Simulation summary

PBE run on AlGaP2 (P-4m2, #115) finished: atomic volume = 20.9 A^3/atom
PBEsol run on B3 zinc monoxide finished: atomic volume = 11.8 A^3/atom [lab value: ZnO (P63mc): volume 11.90 Å³/atom (293 K, diffraction)]
PBE+D3 run on rock-salt NaF (Fm-3m) finished: atomic volume = 12.6 A^3/atom [lab value: volume 12.44 Å³/atom (303 K, diffraction)]
r²SCAN run on Ga2AlAsSb2 (P3m1) finished: atomic volume = 27.0 A^3/atom
r²SCAN+D3(BJ) run on anatase iridium(IV) oxide (I41/amd, #141) finished: atomic volume = 12.0 A^3/atom [lab value: IrO2 (P42/mnm): volume 10.68 Å³/atom (diffraction)]
LDA run on SiGeC2 (Cm, #8) finished: atomic volume = 10.9 A^3/atom
SevenNet-0 (machine-learned potential) run on Sn2Si3Ge5 (P3m1, #156) finished: atomic volume = 24.8 A^3/atom
MACE-MPA-0 (machine-learned potential) run on anatase-type ZrO2 (I41/amd) finished: atomic volume = 15.0 A^3/atom [lab value: ZrO2 (P21/c): volume 11.73 Å³/atom (298 K, diffraction)]